KF (Fm-3m), at 9 GPa; DFT (PBEsol); unit-cell parameter a: 5.003 angstrom; calculated density: 3.082 g cm⁻³; mean distance to the closest neighbouring atom: 2.501 angstrom; shortest F nearest-neighbour distance: 2.501 angstrom; first-shell F bond distance (max.): 2.501 angstrom; ΔV/V: -15.88 %; vs observed: KF (cubic, Fm-3m) at ambient pressure: density = 2.48 g/cm³ (298 K); KF (sodium chloride structure, Fm-3m) at ambient pressure: a = 5.33 Å (298 K)
tetragonal K₂PdCl₄ (potassium tetrachloropalladate(II)) (P4/mmm); DFT (r2SCAN); unit-cell parameter a: 7.066 angstrom; cell parameter along the c axis: 4.082 angstrom; calculated density: 2.660 g cm⁻³; mean distance to the closest neighbouring atom: 2.578 angstrom; vs observed: a = 7.075, c = 4.112 Å (X-ray diffraction), density = 2.67 g/cm³ (298 K)
tetragonal Al₂Ru (I4/mmm); DFT (PBEsol); unit-cell parameter a: 3.122 angstrom; cell parameter along the c axis: 8.423 angstrom; calculated density: 6.273 g cm⁻³; mean distance to the closest neighbouring atom: 2.582 angstrom; Ru–neighbour distance averaged over the 14 closest atoms: 2.778 angstrom; vs observed: Al2Ru (Fddd): density = 6.206 g/cm³ (X-ray)
ZB indium arsenide; DFT (PBEsol); unit-cell parameter a: 6.088 angstrom; calculated density: 5.585 g cm⁻³; mean distance to the closest neighbouring atom: 2.636 angstrom; shortest As nearest-neighbour distance: 2.636 angstrom; first-shell As bond distance (max.): 2.636 angstrom; vs observed: a = 6.1 Å (single crystal), density = 5.69 g/cm³ (zincblende, 300 K)
cubic boron arsenide, at 10 GPa; DFT (PBEsol); unit-cell parameter a: 4.670 angstrom; calculated density: 5.591 g cm⁻³; mean distance to the closest neighbouring atom: 2.022 angstrom; shortest As nearest-neighbour distance: 2.022 angstrom; first-shell As bond distance (max.): 2.022 angstrom; ΔV/V: -6.078 %; vs observed: BAs (cubic, F-43m) at ambient pressure: a = 4.777 Å (298 K); BAs (zincblende, F-43m) at ambient pressure: density = 5.22 g/cm³ (300 K)
MoP (P-6m2), -0.75% uniaxial strain along [1-100]; DFT (PBEsol); unit-cell parameter a: 3.190 angstrom; cell parameter along the c axis: 3.178 angstrom; calculated density: 7.488 g cm⁻³; mean distance to the closest neighbouring atom: 2.433 angstrom; shortest P nearest-neighbour distance: 2.433 angstrom; first-shell P bond distance (max.): 2.437 angstrom; vs observed: unstrained MoP (P-6m2): density = 7.34 g/cm³; unstrained MoP (WC type, P-6m2): a = 3.23, c = 3.2 Å
C54 titanium disilicide, -0.75% uniaxial strain along [010]; DFT (PBEsol); unit-cell parameter a: 4.765 angstrom; b-axis length: 8.120 angstrom; cell parameter along the c axis: 8.498 angstrom; calculated density: 4.203 g cm⁻³; mean distance to the closest neighbouring atom: 2.522 angstrom; shortest Ti nearest-neighbour distance: 2.534 angstrom; vs observed: TiSi2 (Fddd): a = 4.8, b = 8.268, c = 8.552 Å (diffraction, on the paper's own axes); unstrained TiSi2 (Fddd): density = 4 g/cm³ (300 K)
Pt2Si (I4/mmm), at 8 GPa; DFT (PBEsol); unit-cell parameter a: 3.897 angstrom; cell parameter along the c axis: 5.848 angstrom; calculated density: 15.64 g cm⁻³; mean distance to the closest neighbouring atom: 2.436 angstrom; shortest Si nearest-neighbour distance: 2.436 angstrom; first-shell Si bond distance (max.): 2.436 angstrom; vs observed: Pt2Si (I4/mmm) at ambient pressure: density = 16.268 g/cm³ (X-ray); Pt2Si (I4/mmm) at ambient pressure: a = 3.948, c = 5.963 Å (diffraction)